Simulation summary

* trigonal TiTaAlC in P-3m1, trigonal, P-3m1 configuration, 0% heteroatomic pairs: MACE-MPA-0 (machine-learned potential) volume 14 Å³/atom
* hcp elemental silver in P6_3/mmc, hexagonal, -1.2% (10-10) biaxial strain: PET-OMat-S (machine-learned potential) volume 18 Å³/atom [observed: unstrained Ag (P63/mmc): volume = 17.81 Å³/atom (diffraction)]
* orthorhombic hafnium dioxide in Pca2_1, orthorhombic, +0.8% [100] uniaxial strain: HSE06@PBE theoretical band gap 6.3 eV [observed: unstrained HfO2 (phase not stated): band gap = 5.8 eV (approximate value)]
* Pd2CuSn in P-6m2, on the lattice of Au2CuSn: r2SCAN meta-GGA mean distance to the nearest neighbour 2.692 Å, mean distance from the Pd site to its 8 nearest neighbours 2.815 Å
* Na3LiZn2S4 in Imm2, +2.4% uniaxial strain along [100]: r2SCAN meta-GGA electron effective mass 0.26 m_e
* NbCrGe in P-62m, +1.5% uniaxial strain along [0001]: GGA-PBE density of states within about 0.2 eV of the Fermi level 0.586 states/eV per atom
* orthorhombic WMo3Se8 in Pmm2, orthorhombic, shear strain of +1.2% between the [100] and [010] directions: GFN1-xTB (tight binding) hole mass (harmonic mean over directions) 0.969 m_e, energy relative to the unstrained cell 0.071 meV/atom, shear stress 0.097 GPa
* orthorhombic Bi2O5 in Cmmm, orthorhombic: GGA-PBEsol volume 17 Å³/atom
* hexagonal Cr2Se3O9 in P6_3/m, hexagonal: r2SCAN meta-GGA magnetic moment 0.0 μB/atom
* tetragonal YNi2Ge2 in I4/mmm, tetragonal: WC density of states within about 0.2 eV of the Fermi level 0.677 states/eV per atom
* rhombohedral ScInO3 in R3c, rhombohedral: r2SCAN meta-GGA theoretical band gap 3.5 eV
* rhombohedral manganese(II) telluride in R-3m, rhombohedral: vdW-DF-cx magnetic moment 0.0 μB/atom
* cubic germanium monoselenide, +3% (001) biaxial strain: MS2 energy relative to the unstrained cell 19.61 meV/atom, mean in-plane stress, positive in tension 4.706 GPa
* orthorhombic TiV2NbO8 in Cmm2, orthorhombic, shear strain of +4.5% between the [001] and [100] directions: r2SCAN+rVV10 largest spin moment on one atom 1.506 μB
* tetragonal BaCaSn2O6 in P4/mmm, tetragonal: GGA-PBE (remark: doubtful) hole mass (harmonic mean over directions) 1.012 m_e
* Fe5Pt3Ni2 in P4/mmm: GGA-PBE density of states within about 0.2 eV of the Fermi level 0.711 states/eV per atom, spin polarisation near the Fermi level -47.55 %, largest spin moment on one atom 2.783 μB
* hexagonal cadmium(II) sulfide in P6_3/mmc, hexagonal: PW91 (remark: doubtful: it includes the strain energy of another functional's geometry) energy relative to the wurtzite structure 175.3 meV/atom
* Bi3SbSe2Te4, free-standing 2D crystal, ε_biax = +0.75% in plane: PBE+rVV10L (remark: doubtful) ionization potential 5.7 eV
* zirconium(IV) telluride, free-standing 2D crystal: r2SCAN meta-GGA (remark: doubtful) work function 4.9 eV
* trigonal LiMgNiF6 in P-31c, trigonal: r2SCAN meta-GGA magnetic moment 0.1 μB/atom
* CuPt-ordered InGaP2 in R3m, rhombohedral: GGA-PBE volume 24 Å³/atom
* VPtSi in F-43m: GGA-PBE volume 16 Å³/atom
* cubic tungsten trisulphide in Pm-3m, cubic, -2.4% (111) biaxial strain: optB88-vdW mean in-plane stress, positive in tension -2.685 GPa
* orthorhombic NaCdSb in Pnma, orthorhombic, +1.2% (100) biaxial strain: r2SCAN+D3(BJ) energy relative to the unstrained cell 2.180 meV/atom, mean in-plane stress, positive in tension 1.081 GPa